First-principles data

| Crystal | Space group | Case | lab value | Method | Remark | Result |
|---|---|---|---|---|---|---|
| Ag₈ScAs | Cmcm, no. 63 | - | - | r2SCAN | - | G 30 GPa; elastic modulus 82 GPa |
| α-ZrNI | Pmmn | start: r²SCAN | - | G0W0 from r2SCAN | - | lowest direct r2SCAN+G0W0 bandgap 2.77 eV; minimum direct gap minus fundamental gap from G0W0 on top of r2SCAN 0.00 eV |
| Cr2O3 | Immm | temperature: 300, grain: 20 | Cr2O3 (R-3c): thermal conductivity = 13 W/(m K) (300 K) | Boltzmann equation in r2SCAN+U | without scattering by spins | κl,avg (300 K, phonon BTE, r2SCAN+U) 71.69 W m-1 K-1; r2SCAN+U BTE phonon thermal conductivity κph in the direction of poorest heat conduction at 300 K 53.99 W m-1 K-1; κL,max/κL,min at 300 K from the r²SCAN+U phonon BTE 1.84; average κ_lat (r2SCAN+U, 300 K, grain size 20 nm) 16.1 W m-1 K-1 |
| BaBi4Ti2Sn2O15 | Cmc21 | - | - | HSE06 | - | calculated Eg 3.58 eV |
| TaAl₃Ga₂SrO₁₁ | P6₃mc, no. 186 | - | - | r2SCAN | - | calculated Eg (direct) 4.31 eV |
| GaCl₂F | Immm, no. 71 | - | - | r2SCAN+rVV10 | - | mean atomic volume 18.9 Å3/atom |
| Ge₃Se₂S | C2/m, no. 12 | - | - | r2SCAN+rVV10 | - | ρ_calc 5.37 g/cm3; energy relative to competing phases 99 meV per atom; cohesive energy Ec 3.61 eV atom⁻¹; density of states at the Fermi level 0.00 per eV per atom |
| calcium metavanadate (CaV₂O₆) | Cmme, no. 67 | temperature: 300 | - | Boltzmann equation in PET-MAD, on a structure that the potential relaxed and DFT didn't | - | MLIP-BTE ⟨κ_lat⟩ at 300 K 1.61 W m-1 K-1; highest principal lattice thermal conductivity at 300 K from the Peierls–Boltzmann equation with a machine-learned force field 1.91 W m-1 K-1; Boltzmann-transport lattice thermal conductivity κl along the poorest-conducting direction at 300 K from a machine-learned force field 1.37 W m-1 K-1; anisotropy factor κ_lat(max)/κ_lat(min) at T = 300 K from the BTE with MLIP force constants 1.39; average isotopically pure lattice thermal conductivity at 300 K (BTE, machine-learning potential) 1.62 W m-1 K-1; mean relative phonon linewidth at 300 K (BTE, machine-learning potential) 3.48 % |
| Al₃RuNi₂ | P4/mmm, no. 123 | - | - | r2SCAN | - | calculated Eg 0.00 eV |
| Rb₅Ge₂H₄ | P-1, no. 2 | - | - | r2SCAN | - | G 2 GPa; elastic modulus 6 GPa |
| Ca2Mg3WC4 | P-3m1 | - | - | r2SCANh | - | mean atomic volume 14.8 Å3/atom |
| Nb₂CN | R-3m, no. 166 | - | - | r2SCAN | - | K0 305 GPa |
| chalcopyrite beryllium silicon nitride | I-42d, no. 122 | temperature: 300, grain: 20 | - | r2SCAN | - | κph ∥ c (300 K, BTE, r2SCAN) 205.09 W m-1 K-1 |
| gold diantimonide (AuSb₂) | Pa-3, no. 205 | - | - | r2SCAN | - | spin polarization of the current (negative for minority spin) 0.00 %; lowest plasma frequency ωp along any direction 4.88 eV; largest principal plasma frequency 4.88 eV; ρλ figure of merit 16.8 10⁻¹⁶ Ω m²; product of bulk resistivity and mean free path along the most favourable axis 16.8 10⁻¹⁶ Ω m²; product of bulk resistivity and mean free path along the least favourable axis 16.8 10⁻¹⁶ Ω m² |
| KNbO2 | P63/mmc | - | - | r2SCAN+rVV10 | - | mean atomic volume 12.5 Å3/atom |
| ScCa₂O₃ | Immm, no. 71 | - | - | r2SCAN | - | formation energy from the elements -3.13 eV atom⁻¹ |
| Mn₂NH | R-3m, no. 166 | - | - | r2SCAN | - | largest atomic magnetic moment 3.11 μ_B; saturation magnetisation μ_0M_s 0.00 T; modulus of the electron spin polarization P(EF) 0.00 %; ferromagnetic stabilization energy relative to the lowest competing magnetic order -234 meV per magnetic atom |
| CdAl30SiSb32 | P-42m | - | - | r2SCAN+rVV10 | - | ρ_calc 4.29 g/cm3; energy relative to competing phases 27 meV per atom; cohesive energy Ec 3.45 eV atom⁻¹; density of states at the Fermi level 0.13 per eV per atom |
| Ag₇CuMg₈Sb₈ | C2, no. 5 | temperature: 200 | - | Boltzmann equation in r2SCAN+rVV10 | - | direction-averaged lattice contribution to the thermal conductivity at 200 K from Boltzmann transport theory at the r2SCAN level 0.80 W m-1 K-1; lowest directional κL at 200 K (r2SCAN, phonon BTE) 0.74 W m-1 K-1; anisotropy factor κ_lat(max)/κ_lat(min) at T = 200 K from the BTE with the r2SCAN meta-GGA 1.16; average phonon broadening relative to mode frequency at 200 K from the BTE with the r2SCAN functional 3.56 %; wave-like tunneling fraction of the lattice thermal conductivity at 200 K from the Boltzmann transport equation with r2SCAN 25.82 % |
| Sn₂LiN₃ | Cmc2₁, no. 36 | - | - | r2SCAN | - | mean atomic volume 14.1 Å3/atom |
| Zn₃Ag | Pmmn, no. 59 | - | - | r2SCAN, from the Fermi surface | - | average plasma frequency 8.20 eV |
| LiCaSb | Pnma | - | - | r2SCAN | - | calculated Eg 1.01 eV |
| VMg₃O₄ | Cmmm, no. 65 | - | - | r2SCAN+U | - | mean atomic volume 9.5 Å3/atom |
| ZnSb₂ | P2₁/c, no. 14 | temperature: 600, bands: hse06, carriers: holes, doping: 19 | - | phonons at Γ and the response to a field (r2SCAN+rVV10) | - | static dielectric constant used in AMSET 14.9; effective polar optical phonon energy 17 meV |